## TlMnF3 [Pm-3m], +2.25% uniaxial strain along [001], other dimensions held
r²SCAN results
highest spin magnetic moment among all atomic sites: 4.584 Bohr magnetons
energy relative to the unstrained structure: 2.160 meV/atom
uniaxial tensile stress (negative in compression): 2.482 GPa
experiment: unstrained TlMnF3 (Pm-3m): ordered moment 4.9 μB (for Mn, neutron powder diffraction)

## Mn4InFeO7 [P63/mmc]
PBE+U results
highest spin magnetic moment among all atomic sites: 4.580 Bohr magnetons

## Fe2GaO4 [Imma]
PBE results
highest spin magnetic moment among all atomic sites: 3.301 Bohr magnetons

## Sr2CoBi2O6 [Cmmm]
r²SCAN results
highest spin magnetic moment among all atomic sites: 2.370 Bohr magnetons

## K3NaMnCl6 [R-3c], ferromagnetic (0001) sheets with alternating magnetization
LDA results
highest spin magnetic moment among all atomic sites: 4.231 Bohr magnetons
energy relative to the FM-initialized state: -2.46 meV per Mn atom

## Pb2MnSb6O18 [R3m]
PBE+U results
highest spin magnetic moment among all atomic sites: 4.690 Bohr magnetons

## Co3ZnF8 [P2/m], +3% uniaxial strain along [010]
PBE results
highest spin magnetic moment among all atomic sites: 2.706 Bohr magnetons
energy relative to the unstrained structure: 3.687 meV/atom
uniaxial tensile stress (negative in compression): 3.419 GPa

## manganese phosphorus trisulfide (MnPS3), two-dimensional crystal, biaxially strained in plane by +1.5%
PBE+U results
highest spin magnetic moment among all atomic sites: 4.579 Bohr magnetons